First-principles data

Within PBE0@PBE, a sheet of Bi2Sb2SeTe2S3 is found to have a CBM depth below vacuum of 4.52 eV. Within LDA+SOC, La3Si2N3O4 [Immm] (+2.25% biaxial strain in the (001) plane) is found to have a calculated VBM–CBM gap of 1.13 eV. Within PBE, a two-dimensional (2D) nanosheet of ordered BiScSe1.5Te0.5S (remark: doubtful) is found to have an ionization potential (IP) of 5.86 eV. β-strontium disilicide [I41/amd] ((001) in-plane biaxial strain of +1.5%) was studied in PBEsol, where its density of states within about 0.2 eV of the Fermi energy equals 0.291 states/eV per atom, its elastic strain energy equals 3.170 meV atom⁻¹ and its average of the two in-plane principal stresses (tension taken as positive) equals 1.560 GPa. nickel diarsenide [Pa-3] (at the lattice parameters of PtAs2) was studied in PET-OMat-S (machine-learned potential), where its lowest q = 0 optical phonon frequency ν_opt (minus sign if imaginary) equals 86.85 cm^-1. CoAl2 [P-3m1] was studied in EAM (force field) (remark: doubtful: it relaxed to a cell whose proportions differ from the given one's by over 8%), where its G_VRH equals 43.67 GPa, its modulus of elasticity (Hill average) equals 113.4 GPa, its C11 equals 156.2 GPa, its C12 equals 65.09 GPa, its C13 equals 57.72 GPa and its C33 equals 168.7 GPa. Within PBEsol, HfSnS4 [Cmmm] is found to have an average volume per atom of 22.5 Å3/atom. Within MACE-MPA-0 (machine-learned potential), KLaZr2O6 [Pmm2] is found to have a bulk modulus B of 131 GPa. LiAg7 [Fm-3m] was studied in PBEsol, where its bulk modulus B equals 103 GPa. zinc-blende Si0.5Ge0.5 (-1% [111] uniaxial strain) was studied in optB86b-vdW, where its harmonic average of the effective mass of holes over crystal directions equals 0.149 m₀, its elastic strain energy equals 1.106 meV atom⁻¹ and its axial stress under uniaxial loading (tensile positive) equals -1.595 GPa. In the lab, LaAlO3 (R-3c) at ambient pressure shows a volume of 11.05 Å³/atom (diffraction). rhombohedral LAO (under 3 GPa pressure) was studied in PBEsol, where its average volume per atom equals 10.6 Å3/atom. ordered Al0.75In0.25N [I4/mmm] (at the lattice parameters of Sc3InN4) was studied in PBEsol, where its mean nearest-neighbour distance equals 2.199 Å and its ⟨d_NN⟩ (Al site, 6-fold coordination) equals 2.245 Å. ZrTaC2 [Pmm2] ((001) in-plane biaxial strain of -0.75%) was studied in SevenNet-l3i5 (machine-learned potential), where its elastic strain energy equals 2.273 meV atom⁻¹ and its average of the two in-plane principal stresses (tension taken as positive) equals -4.027 GPa. Within PBEsol, InBP2 [R3m] (remark: doubtful) is found to have a density of states within about 0.2 eV of the Fermi energy of 0.100 states/eV per atom. strontium hafnate [Amm2] was studied in PBE (remark: doubtful), where its effective mass of electrons equals 0.53 m₀. Within SevenNet-l3i5 (machine-learned potential), YCu4Al8 [I4/mmm] (+2% biaxial strain in the (100) plane) is found to have an elastic strain energy of 5.920 meV atom⁻¹ and an average of the two in-plane principal stresses (tension taken as positive) of 3.014 GPa. ordered AlAs0.5Sb0.5 [P3m1] was studied in PET-MAD-S 1.6 (machine-learned potential) (remark: without LO-TO splitting), where its top zone-centre optical mode equals 351 cm^-1. Within PBE, MoFeCuZn [P4mm] (remark: doubtful: it includes the strain energy of another functional's geometry) is found to have an E_form of 0.16 eV/atom. Within PBEsol, Ag2CoAl [P3m1] is found to have a ⟨ρλ⟩ (orientational average) of 10.61 10⁻¹⁶ Ω m², a ρλ figure of merit for basal-plane transport of 9.771 10⁻¹⁶ Ω m² and a ρλ along the c-axis of 12.83 10⁻¹⁶ Ω m². Y2In3BN6 [Cm] was studied in LDA, where its effective mass of electrons equals 0.23 m₀. ordered AgTa0.5Nb0.5O3 [R-3] was studied in MS2, where its E_form equals -1.94 eV/atom. Within LDA, a sheet of BiSbTe3 (+3.2% biaxial strain in its plane) is found to have an average in-plane stress (tensile positive) of 2.201 N/m. Within PET-OMat-S (machine-learned potential), ZrNiGe2Si2 [C2] is found to have an E_form of -0.13 eV/atom. ordered Ge0.5Si2.5N4 [Pm] ((010) in-plane biaxial strain of +2.4%) was studied in GFN1-xTB (tight binding), where its effective mass of electrons equals 0.89 m₀. MnFeNi6 [P4/mmm] was studied in RPBE (remark: doubtful: it includes the strain energy of another functional's geometry), where its E_form equals -0.13 eV/atom. When ZnO (P63mc) is measured, the volume is 11.90 Å³/atom (293 K, diffraction). B3 zinc oxide was studied in PBEsol, where its average volume per atom equals 11.8 Å3/atom. Within PBE, tetragonal barium carbide [I4/mmm] is found to have a lowest q = 0 optical phonon frequency ν_opt (minus sign if imaginary) of 147.9 cm^-1. As measured, unstrained Ba2ZnBi2 (Ibam) has a volume of 36.96 Å³/atom (200 K, diffraction). Within PBEsol+D3(BJ), Ba2ZnBi2 [Ibam] ((010) in-plane biaxial strain of +3%) is found to have an average volume per atom of 36.4 Å3/atom. Within PBE, lead indium tantalate [P4/mmm] is found to have a lowest q = 0 optical phonon frequency ν_opt (minus sign if imaginary) of -178.9 cm^-1. Experimentally, unstrained SrTiO3 (Pm-3m) has a band gap of 3.2 eV (298 K). STO [Pm-3m] (at the lattice parameters of SrFeO3) was studied in PBE+U, where its calculated VBM–CBM gap equals 1.88 eV. In the lab, GaAs (F-43m) shows a shear modulus of 46.6 GPa, a Young's modulus of 119 GPa (single crystal) and a Poisson's ratio of 0.24. In the lab, GaAs (phase not stated) shows a Knoop hardness of 750 kgf/mm², or 7.35 GPa (single crystal, 25 g indentation load). Within PBE, wurtzite GaAs [P63mc] is found to have a G_VRH of 39.72 GPa, a modulus of elasticity (Hill average) of 97.51 GPa, an energy relative to zinc blende of 11.95 meV atom⁻¹, a VRH Poisson's ratio of 0.228 and a theoretical Vickers hardness (H_v, empirical model) of 5.997 GPa. Within MACE-MPA-0 (machine-learned potential), hexagonal vanadium diboride is found to have a lowest q = 0 optical phonon frequency ν_opt (minus sign if imaginary) of 443.9 cm^-1.